r2SCAN meta-GGA run on Sr2AuZn3 (space group Fmmm) finished: field gradient Vzz (Au) = 26.5 ×10²¹ V/m², field gradient's asymmetry (Au) = 0.05, quadrupole coupling size (Au) = 351 MHz, highest NQR line (Au) = 176 MHz
HSE06 + spin-orbit coupling run on loellingite FeAs2, hole-type charge carriers finished: Seebeck coefficient at 600 K (doping 1e+20 per cm³) = 270 μV/K, Seebeck coefficient at 600 K (doping 1e+21 per cm³) = 147 μV/K
HSE06 hybrid DFT run on amorphous Si3N4, Cd on Si's site, mean over sites (remark: this method missed its lab check in oxides; a learned potential made the glass; only 1 of 6 sites gave a value) finished: vertical level above valence band (charge -2 to -1) = 0.54 eV, vertical level below conduction band (charge -2 to -1) = 3.89 eV
r2SCAN meta-GGA run on Hf-Ir-Au compound Hf4IrAu (space group P4/mmm, No. 123), Mössbauer hyperfine parameters of 197Au finished: quadrupole splitting (Au) = -2.18 mm/s, field gradient Vzz (Au) = -20.5 ×10²¹ V/m², field gradient's asymmetry (Au) = 0.00
r2SCAN meta-GGA run on Zr-Au compound ZrAu4 (space group I4/m, No. 87) finished: field gradient Vzz (Au) = -5.38 ×10²¹ V/m², field gradient's asymmetry (Au) = 0.03
r2SCAN meta-GGA run on Pd-Pt-Au compound Pd2Pt2Au3 (space group C2/m, No. 12) finished: field gradient Vzz (Pt) = 4.00 ×10²¹ V/m², field gradient's asymmetry (Pt) = 0.90
r2SCAN + spin-orbit coupling run on strontium calcium silicide (SrCa3Si2) (space group Pmc2_1, No. 26), hole-type charge carriers (remark: The undoped crystal's own electrons and holes change the coefficient by 10 μV/K or more up to 10¹⁸ per cm³ at 600 K and up to 10¹⁹ at 900 K, and the second set's often at heavier doping and lower temperature too. Those values, of which some even have their sign reversed, hang on the gap, and on giving electrons and holes the same relaxation time. r2SCAN usually makes a gap too narrow. HSE06 gives these bands a gap of 0.81 eV) finished: highest power factor over relaxation time (with a coefficient of at least 100 microvolt per K, 300 K) = 7.5 ×10¹⁰ W/(m K² s)
r2SCAN meta-GGA run on AuSbF6 (space group P-1, No. 2), Mössbauer hyperfine parameters of 197Au finished: quadrupole splitting (Au) = -1.21 mm/s, field gradient Vzz (Au) = -10.3 ×10²¹ V/m², field gradient's asymmetry (Au) = 0.85
r2SCAN meta-GGA run on Yb-Au-Al compound YbAu3Al7 (space group R-3c, No. 167), Mössbauer hyperfine parameters of 197Au finished: quadrupole splitting (Au) = -0.97 mm/s, field gradient Vzz (Au) = -9.03 ×10²¹ V/m²
r2SCAN meta-GGA run on V2Co3Pt (space group Cmmm) finished: field gradient Vzz (Pt) = 5.11 ×10²¹ V/m², field gradient's asymmetry (Pt) = 0.49
r2SCAN+rVV10 run on BaAuSbTe3 (space group P21/m), 197Au Mössbauer spectrum finished: quadrupole splitting (Au) = 0.67 mm/s, field gradient Vzz (Au) = 5.59 ×10²¹ V/m², field gradient's asymmetry (Au) = 0.93
r2SCAN meta-GGA run on Mn-Fe compound Mn2Fe (space group I4/mmm, No. 139) (remark: elastically unstable) finished: elastic constant (C66) = -26.8 GPa
r2SCAN + spin-orbit coupling run on Hf-V-Au compound HfVAu4 (space group P4/mmm, No. 123) finished: magnetic anisotropy constant = 0.21 MJ/m³, magnetic anisotropy energy = 0.14 meV per magnetic atom
r2SCAN meta-GGA run on delafossite CuAlO2 (space group R-3m), neutral Al vacancy, Al-rich finished: unrelaxed formation energy = 11.14 eV
r2SCAN meta-GGA run on Y-Ir-Cu-Al compound Y3IrCu2Al3 (space group P-62m, No. 189), Mössbauer hyperfine parameters of 193Ir finished: quadrupole splitting (Ir) = -2.53 mm/s, field gradient Vzz (Ir) = -16.4 ×10²¹ V/m², field gradient's asymmetry (Ir) = 0.00
G0W0@r2SCAN, plus r2SCAN's shift by spin-orbit coupling run on K2Ce(PO4)2 (space group I41/amd), on the r2SCAN structure finished: theoretical least direct gap = 3.61 eV; vs experiment: K2Ce(PO4)2 (P21/c): band gap 2.46 eV (optical absorption)
r2SCAN meta-GGA run on Ta-Mn-Zn compound TaMn4Zn (space group F-43m, No. 216) finished: Neel temperature = 137 K, mean field temperature = 562 K, magnon bandwidth = 272 meV, fastest magnon speed = 62 km/s, slowest magnon speed = 45 km/s
r2SCAN with HSE06 band edges run on Zn3O(SO4)2 (space group P21/m), interstitial O, in the growth that favours it most finished: formation energy with Fermi level at valence band top (charge +2) = 1.61 eV
r2SCAN + spin-orbit coupling run on calcium gold nitride (Ca2AuN) (space group Cmcm, No. 63), hole-type charge carriers (remark: The undoped crystal's own electrons and holes change the coefficient by 10 μV/K or more up to 10²⁰ per cm³ at 300 K, up to 10²⁰ at 600 K and up to 10²¹ at 900 K, and the second set's often at heavier doping and lower temperature too. Those values, of which some even have their sign reversed, hang on the overlap, and on giving electrons and holes the same relaxation time. r2SCAN can close a real gap. HSE06 gives these bands no gap) finished: Seebeck coefficient at 900 K (doping 1e+20 per cm³) = -1 μV/K
HSE06 hybrid DFT run on rubidium lithium copper bromide (Rb3LiCu2Br8) (space group P-3m1, No. 164) finished: sizes of the largest moments within atomic spheres (Cu) = 0.63 μB
r2SCAN meta-GGA run on Y3Sc2Ga3O12 (space group Ia-3d), at 300 K finished: median free path (heat carriers) = 72 nm, median speed (heat carriers) = 3.7 km/s, median lifetime (heat carriers) = 18 ps
r2SCAN meta-GGA run on a-Al2Sr2O5 gate dielectric on gallium nitride (remark: a learned potential made the glass) finished: insulator density = 3.651 g/cm³, insulator's optical permittivity = 2.819
r2SCAN meta-GGA run on rubidium gold fluoride (Rb2AuF4) (space group P4/mmm, No. 123) finished: quadrupole coupling size (Au) = 300 MHz, highest NQR line (Au) = 150 MHz
r2SCAN+rVV10 run on AuSbCl6 (space group P-1) finished: field gradient Vzz (Au) = -31.0 ×10²¹ V/m², field gradient's asymmetry (Au) = 0.10, quadrupole coupling size (Au) = 410 MHz, highest NQR line (Au) = 205 MHz
r2SCAN meta-GGA run on a-As8Te28Se64 finished: static dielectric constant = 14.435
r2SCAN+rVV10 run on La4IrTe3 (space group Cmmm) finished: bulk over shear modulus = 2.07
r2SCAN + spin-orbit coupling run on perovskite CaPbO3, hole-type charge carriers (remark: The undoped crystal's own electrons and holes change the coefficient by 10 μV/K or more up to 10¹⁸ per cm³ at 900 K, and the second set's often at heavier doping and lower temperature too. Those values hang on the gap, and on giving electrons and holes the same relaxation time. r2SCAN usually makes a gap too narrow. HSE06 gives these bands a gap of 1.70 eV) finished: highest power factor over relaxation time (600 K) = 43 ×10¹⁰ W/(m K² s), highest power factor over relaxation time (900 K) = 47 ×10¹⁰ W/(m K² s)
r2SCAN with HSE06 band edges run on Ba3SiO5 (space group I4/mcm, No. 140), Ba self-interstitial (Ba(i)) (remark: further charges may be stable) finished: transition level above valence band (+2/0) = 4.06 eV, transition level below conduction band (+2/0) = 0.95 eV
r2SCAN meta-GGA run on Ti6IrSn (space group Amm2), 193Ir Mössbauer spectrum finished: quadrupole splitting (Ir) = -1.39 mm/s, field gradient Vzz (Ir) = -8.07 ×10²¹ V/m², field gradient's asymmetry (Ir) = 0.87
r2SCAN + spin-orbit coupling run on vanadium iron aluminum boride (VFe2AlB4) (space group Pmmm, No. 47) finished: magnetic anisotropy constant = 0.18 MJ/m³, magnetic anisotropy energy = 0.039 meV per magnetic atom
r2SCAN+rVV10 run on CuAu(101) on CoSi2(111) (fluorite structure) finished: contact angle = 33 degrees
r2SCAN meta-GGA run on Mg-Pt-Au compound Mg7Pt2Au2 (space group Imm2, No. 44) finished: field gradient Vzz (Pt) = -6.58 ×10²¹ V/m², field gradient's asymmetry (Pt) = 0.41